Calculated properties

crystal; space group; system; theory; remark; result; measured
orthorhombic Cd2MnO4; Fmmm, #69; -; GGA-PBEsol; -; max. atomic spin moment m_s 2.505 μ_B; -
NaMnF3; Pm-3m; -; HSEsol; -; max. atomic spin moment m_s 4.588 μ_B; -
HMnO2; Pnma; -; r²SCAN; -; max. atomic spin moment m_s 3.135 μ_B; -
tetragonal LaGdCuO4; I4mm, #107; +1.5% biaxial strain in the (001) plane, other dimensions held; GGA-PBE; -; "max. atomic spin moment m_s 6.770 μ_B; ΔE vs. the undeformed cell 6.591 meV per atom; average in-plane normal stress (+ tensile, − compressive) 5.286 GPa"; -
rhombohedral SbFeO3; R3c, #161; +1% biaxial strain in the (0001) plane; LDA+U; -; max. atomic spin moment m_s 4.221 μ_B; -
Li2GeVO4; Pmn21; -; r²SCAN; -; max. atomic spin moment m_s 2.630 μ_B; -
orthorhombic MgCoGeO4; Imma, #74; +0.5% biaxial strain in the (010) plane; GGA-PBEsol; -; "max. atomic spin moment m_s 2.311 μ_B; ΔE vs. the undeformed cell 0.449 meV per atom; average in-plane normal stress (+ tensile, − compressive) 1.450 GPa"; -
rhombohedral Mn3SeO6; R3, #146; on the lattice of Mn3TeO6; LAK; -; max. atomic spin moment m_s 4.511 μ_B; -
monoclinic Ag2MnV3O10; Pm, #6; -; PBE+U; -; max. atomic spin moment m_s 3.750 μ_B; -
monoclinic NiN6H12O4; C2/m, #12; +1.2% uniaxial strain along [010]; rev-vdW-DF2; -; "max. atomic spin moment m_s 1.449 μ_B; ΔE vs. the undeformed cell -0.052 meV per atom; stress along the uniaxial loading direction (positive for tension) 0.361 GPa"; -
monoclinic cuprous chromite; C2/m, #12; +1% biaxial strain in the (001) plane, other dimensions held; PW91; -; max. atomic spin moment m_s 2.716 μ_B; unstrained CuCrO2 (R-3m): ordered moment 2.8 μB (single crystal, for Cr, 5 K, neutron diffraction)
triclinic Rb2Fe3Ge5O14; P-1, #2; -; r²SCAN; -; max. atomic spin moment m_s 3.690 μ_B; -
monoclinic Na3BiFe2O6; C2/m, #12; -; PBE+U; -; max. atomic spin moment m_s 4.250 μ_B; -
trigonal GdYO3; P3m1, #156; -; LDA; -; max. atomic spin moment m_s 6.773 μ_B; -
monoclinic manganese thiochromite; C2/m, #12; +2.4% uniaxial strain along [010], other dimensions held; GGA-PBEsol; -; "max. atomic spin moment m_s 3.679 μ_B; ΔE vs. the undeformed cell 3.313 meV per atom; stress along the uniaxial loading direction (positive for tension) 3.154 GPa"; unstrained MnCr2S4 (Fd-3m): ordered moment 4.7 μB (for Mn, at 4.2 K, by neutron diffraction)
cubic MnIn2O4; Fd-3m, #227; -0.75% biaxial strain in the (001) plane; PBE+U; -; max. atomic spin moment m_s 4.693 μ_B; -
rutile NiF2; P42/mnm; -; GGA-PBEsol; not the ground state; max. atomic spin moment m_s 1.720 μ_B; ordered moment 2 μB (tetragonal, for Ni, 23 K)
Cr3RuAg4B2; P4/mbm; -; GGA-PBE; -; max. atomic spin moment m_s 3.560 μ_B; -
trigonal VSnS4; P3m1, #156; spins ferromagnetic; LDA; -; max. atomic spin moment m_s 0.958 μ_B; -
hexagonal Ba2SrMn3O9; P63/mmc, #194; -; r²SCAN; -; max. atomic spin moment m_s 2.770 μ_B; -
rhombohedral MgCoTi2O6; R3, #146; +3.6% uniaxial strain along [1-100], other dimensions held; RPBE; -; max. atomic spin moment m_s 2.599 μ_B; -
tetragonal Mg3FeTe4; P-4m2, #115; +3.6% biaxial strain in the (110) plane, other dimensions held; LDA; -; "max. atomic spin moment m_s 2.861 μ_B; average in-plane normal stress (+ tensile, − compressive) 2.776 GPa"; -
hexagonal BaNi9As5; P63/mmc, #194; -; GGA-PBE; -; max. atomic spin moment m_s 0.000 μ_B; -
triclinic Sr2Fe2Zn5F18; P-1, #2; -; PBE+U; -; max. atomic spin moment m_s 3.780 μ_B; -
tetragonal CuZrWO6; P42nm, #102; +2% biaxial strain in the (110) plane, other dimensions held; GGA-PBEsol; -; "max. atomic spin moment m_s 0.625 μ_B; average in-plane normal stress (+ tensile, − compressive) 7.907 GPa"; -
monoclinic sodium ferrite; C2/m, #12; +1% biaxial strain in the (001) plane; AM05; -; "max. atomic spin moment m_s 3.620 μ_B; ΔE vs. the undeformed cell 1.962 meV per atom; average in-plane normal stress (+ tensile, − compressive) 2.892 GPa"; unstrained NaFeO2 (β, Pna21): ordered moment 4.2 μB (for Fe, 290 K)
monoclinic EuSrO2; P2/m, #10; +2.4% uniaxial strain along [001]; HSEsol; -; max. atomic spin moment m_s 6.762 μ_B; -
rhombohedral TiYSc2O6; R32, #155; -; r²SCAN; -; max. atomic spin moment m_s 0.870 μ_B; -
BaMn2As2; I4/mmm; -1% biaxial strain in the (001) plane; GGA-PBEsol; -; "max. atomic spin moment m_s 3.156 μ_B; ΔE vs. the undeformed cell 1.425 meV per atom; average in-plane normal stress (+ tensile, − compressive) -1.001 GPa"; unstrained BaMn2As2 (tetragonal ThCr2Si2-type, I4/mmm): ordered moment 3.88 μB (for Mn, 10 K, neutron powder diffraction)
β-manganese pyrovanadate; -; -; r²SCAN; -; max. atomic spin moment m_s 4.364 μ_B; Mn2V2O7 (alpha, triclinic, P-1): ordered moment 5.19 μB (single crystal, for Mn, 4 K, single-crystal neutron diffraction refinement)
tetragonal VFePd3Ni3; P-4m2, #115; -; GGA-PBEsol; -; max. atomic spin moment m_s 3.109 μ_B; -
farringtonite-type Co3P2O8; P21/c; -; PBE+U; -; max. atomic spin moment m_s 2.780 μ_B; ordered moment 3.49 μB (single crystal, for Co, 4.2 K, single-crystal neutron diffraction)